According to G0W0 from r²SCAN, Na3Sc(BO3)2 [Pnnm, #58] has a lowest direct r2SCAN+G0W0 bandgap of 5.97 eV and a minimum direct gap minus fundamental gap from G0W0 on top of r2SCAN of 0.00 eV.

According to Boltzmann equation in PET-MAD (on a structure that the potential relaxed and DFT didn't), LaOSe [Cmce] (temperature: 300) has an isotropic average of the lattice thermal conductivity κl at 300 K from MLP-based BTE calculations of 3.60 W/mK, a largest principal value of the lattice thermal conductivity tensor at 300 K (machine learning interatomic potential, phonon BTE) of 4.20 W/mK, a phonon thermal conductivity κph in the direction where it is lowest, from the Boltzmann equation with an ML potential at 300 K of 2.30 W/mK, a max-to-min anisotropy ratio of the phonon thermal conductivity at 300 K from BTE calculations with a machine-learned force field of 1.86, an orientation-averaged phonon thermal conductivity at 300 K excluding phonon-isotope scattering (BTE with MLIP force constants) of 3.60 W/mK and a phonon ⟨Γ/ω⟩ at 300 K (MLIP, BTE) of 2.6 %.

At the PBE0 level, Cs2HfF6 [P-3m1, #164] shows a V/N of 20.5 Å³/atom. In experiments on it, the volume is 19.65 Å³/atom (diffraction).

At the r²SCAN level, LiBa2Mg2N3 [P63/mmc] shows a V/N of 16.1 Å³/atom.

According to r²SCAN+rVV10, CoSCl [Pmmn] has a magnetic moment per atom of 0.00 μB/atom.

At the r²SCAN+rVV10 level, KMgBi [P4/nmm, #129] shows a V/N of 33.0 Å³/atom.

According to rev-vdW-DF2, Cd2P2Se6 [P-31m] has a magnetic moment per atom of 0.00 μB/atom.

At the r²SCAN level, BaEuS6 [P-4, #81] (remark: the magnetic order is undecided) shows a magnetic moment per atom of 0.88 μB/atom.